Compound & Space group & Case & Theory & Remark & Result & lab value \\
\hline
rutile GeO₂ & - & bismuth on the germanium site, 1/8 substitution & SevenNet-0 (machine-learned potential) & - & substitutional energy 3.6 eV & - \\
Ni7Si4 & P-6m2 & Pt substituting for Ni (next to 3 Si), 1 in 21 & LAK & - & density of states N(E) averaged over approximately EF ± 0.4 eV 0.478 states/eV per atom & - \\
In2GaAl2P5 & Cm & neutral In interstitial, 30-atom cell & DFT-r2SCAN & - & calculated widest DOS gap near the Fermi level EF 1.327 eV; calculated ε(lowest unoccupied) − ε(highest occupied) 0.000 eV & - \\
AlMgB₄ & Immm, No. 71 & mercury on the aluminum site, 1/4 substitution & AM05 & doubtful: it includes the strain energy of another functional's geometry & substitutional energy 3.3 eV & - \\
Ge3Si2C3 & P3m1 & neutral Si vacancy (site 2 of 2), 32-atom cell & DFT-PBE & - & density of states N(E) averaged over approximately EF ± 0.4 eV 0.141 states/eV per atom & - \\
alpha-GaN & - & neutral nitrogen self-interstitial, N-rich environment, 36 atoms per supercell & SevenNet-l3i5+D3(BJ) (machine-learned potential) & - & defect formation energy 3.4 eV & - \\
AlGa₇SbP₂As₅ & Pm, No. 6 & - & DFT-PBEsol & - & E_f -0.3 eV/atom & - \\
Ge2SiN4 & Cc & neutral Li interstitial, 28-atom cell, from the pure elements & MACE-MPA-0 (machine-learned potential) & - & defect formation energy 1.1 eV & - \\
CsAgCl2 & Cmcm & - & HSE06@PBE & - & calculated minimum direct band gap 4.103 eV & - \\
fluorite-type PtSn2 & Fm-3m & (111) surface, 7.4 Å film & DFT-PBE & - & density of states N(E) averaged over approximately EF ± 0.2 eV 0.506 states/eV per atom & - \\
rock-salt ScBi & Fm-3m & (001) surface, 15.0 Å film & DFT-PBE & - & density of states N(E) averaged over approximately EF ± 0.2 eV 0.192 states/eV per atom & - \\
GeSi₂O₆ & C2, No. 5 & neutral lithium interstitial, 36-site supercell & DFT-PBEsol & - & total magnetic moment per cell 0.926 Bohr magnetons; highest spin moment of any atom 0.104 Bohr magnetons & - \\
ZnMg & P6₃/mmc, No. 194 & aluminum on the zinc site, 16.7% Al doping & DFT-PBE & - & a 5.340 angstrom; c 9.002 angstrom; mean distance between the dopant and its 6 nearest neighbours 2.723 angstrom; volume change per atom 1.786 % & - \\
stishovite (SiO₂) & - & (100) surface plane, film 6.3 angstroms in thickness & LAK & - & calculated VBM–CBM gap 5.5 eV & bulk SiO2 (P42/mnm): optical gap 8.75 eV (single crystal, 290 K, optical absorption threshold) \\
GaAgBr₄ & C2/m, No. 12 & 2D sheet, layer number N = 1 & PBE+D3(BJ) & - & electron affinity χ 4.6 eV & - \\
NiFeB₂ & Pmn2₁, No. 31 & (010) surface plane, film 10.2 angstroms in thickness & DFT-PBE & doubtful: it includes the strain energy of another functional's geometry & specific surface energy 2.4 J/m^2 & - \\
ScGaO3 & R3c & (11-20) surface, 7.7 Å film & DFT-PBEsol & - & ionization energy 6.7 eV & - \\
PtTiSi₂ & Pmn2₁, No. 31 & (100) surface plane, film 8.1 angstroms in thickness & DFT-PBE & - & nearest-neighbor distance averaged over all atoms 2.514 angstrom; distance between the top and bottom atomic planes of the slab 6.278 angstrom; closest atom–atom distance 2.464 angstrom & - \\
Si₅GeN₈ & Pm, No. 6 & neutral vacancy on the silicon sublattice (site 2 of 5), 28-site supercell & DFT-r2SCAN & - & average displacement of first-nearest-neighbor atoms away from the defect site 0.102 angstrom; maximum atomic displacement in the host lattice 0.253 angstrom & - \\
In₂GeSiO₇ & Cm, No. 8 & phosphorus on the oxygen site (site 1 of 5), 1/21 substitution & HSE06@PBE & doubtful: differences from other cells or methods may come from unequal k-meshes, smearings or other settings & highest spin moment of any atom 0.277 Bohr magnetons & - \\
NiPtK₄H₄ & P4/mmm, No. 123 & - & DFT-PBE & doubtful: it includes the strain energy of another functional's geometry & E_f -0.1 eV/atom & - \\
BiSbTe₃ & P2/m, No. 10 & 2D sheet, layer number N = 1 & PBEsol+D3 & doubtful: it includes the strain energy of another functional's geometry & E_f -0.1 eV/atom & - \\
C11b NbSi₂ & - & molybdenum on the niobium site, 1/9 substitution & DFT-PBE & - & density of states N(E) averaged over approximately EF ± 0.4 eV 0.311 states/eV per atom & - \\
GaIn₅Se₃Te₂S & - & 2D sheet & PET-OMat-S (machine-learned potential) & doubtful: the cell and its end members may not have kept one structure & mixing energy relative to isostructural In₆Se₃Te₂S and Ga₆Se₃Te₂S sheets 1.476 meV atom⁻¹ & - \\
SnGeSeTe & R3m, No. 160 & antimony on the tellurium site, 1/7 substitution & DFT-r2SCAN & doubtful: it includes the strain energy of another functional's geometry & substitutional energy 0.9 eV & - \\
In₃AlO₆ & R3, No. 146 & - & HSE06@PBE & - & calculated VBM–CBM gap 3.0 eV & - \\
BiNaSe₂ & I4₁/amd, No. 141 & - & PBEsol+D3(BJ) & doubtful: the k-points may have missed a band edge, or a crossing of bands & calculated VBM–CBM gap 0.5 eV & - \\
VW4Ge3Si7 & Cm & neutral Si vacancy (site 3 of 7), 30-atom cell, from the pure elements & DFT-r2SCAN & doubtful: it includes the strain energy of another functional's geometry & defect formation energy 2.4 eV & - \\
Pt₂SnS₂Te₃Se & - & 2D sheet & LAK & doubtful & electron affinity χ 4.1 eV & - \\
Zr2CSn MAX phase & P63/mmc & (11-20) surface, 8.4 Å film & DFT-PBE & - & density of states N(E) averaged over approximately EF ± 0.2 eV 0.509 states/eV per atom & - \\
AlGa₂InS₆ & Cm, No. 8 & - & PBE+D3(BJ) & - & volume 20 Å3/atom & - \\
SnCd₂O₄ & - & (010) surface slab, ~10 Å thick, outermost Cd replaced by Zn & HSE06@PBE & - & calculated VBM–CBM gap 2.5 eV & - \\